PET-OMAD-S (machine-learned potential) predicts that HfMoB4 (space group P6/mmm) has a bulk modulus B of 258 GPa.

HSE06+D3(BJ) gives tetragonal TaSiTe (space group P4/nmm) a computed E_gap of 0.00 eV.

DFT (r2SCAN) predicts that orthorhombic Sr3Fe2O5 (strontium iron oxide) (space group Immm) (at 6 gigapascals) has a cell length a of 3.448 Å, a lattice constant b of 3.872 Å, a lattice constant c of 20.34 Å, a density of 5.560 g/cm^3, a nearest-neighbor distance averaged over all atoms of 2.113 Å and a shortest Fe–neighbor distance in the first coordination shell of 1.936 Å. Measurements on Sr3Fe2O5 (Immm) find a = 3.517, b = 3.954, c = 20.917 Å (synchrotron powder X-ray diffraction, on the paper's own axes).

PBEsol+D3(BJ) predicts that rhombohedral Hg4MgS4Se (space group R3m) has an enthalpy of formation of -0.42 eV atom⁻¹.